Rh2FeSb in I4/mmm / r²SCAN / heat of formation -0.26 eV per atom
SiI3F5 in Cm / r2SCAN+D4 / heat of formation -2.03 eV per atom
CoO(OH) in R3m / r2SCAN+U / heat of formation -1.19 eV per atom
ZnGe₂P₂ in P1, #1 / r²SCAN / heat of formation -0.21 eV per atom
HoO(OH) in Pmn2₁, #31 / r2SCAN+rVV10 / heat of formation -2.90 eV per atom
TlReO₄ in I4₁/amd, #141 / r²SCAN / heat of formation -1.63 eV per atom
RbCo₃H₆ in C2/m, #12 / r²SCAN / heat of formation -0.09 eV per atom
LiHfPS in P4/nmm, #129 / r2SCAN+rVV10 / heat of formation -1.32 eV per atom
NaCo₂RuO₆ in R3̄, #148 / r2SCAN+rVV10 / heat of formation -1.37 eV per atom
ZrAl in R3̄m, #166 / PBEsol / heat of formation -0.50 eV per atom [experiment: ZrAl (Cmcm): formation enthalpy -0.5493 eV/atom (Knudsen effusion)]
Lu2SnTe4 in Pnma / r2SCAN+rVV10 / heat of formation -1.14 eV per atom
La₂YMn₃P₃O₃ in Pmmn, #59 / r²SCAN / heat of formation -2.22 eV per atom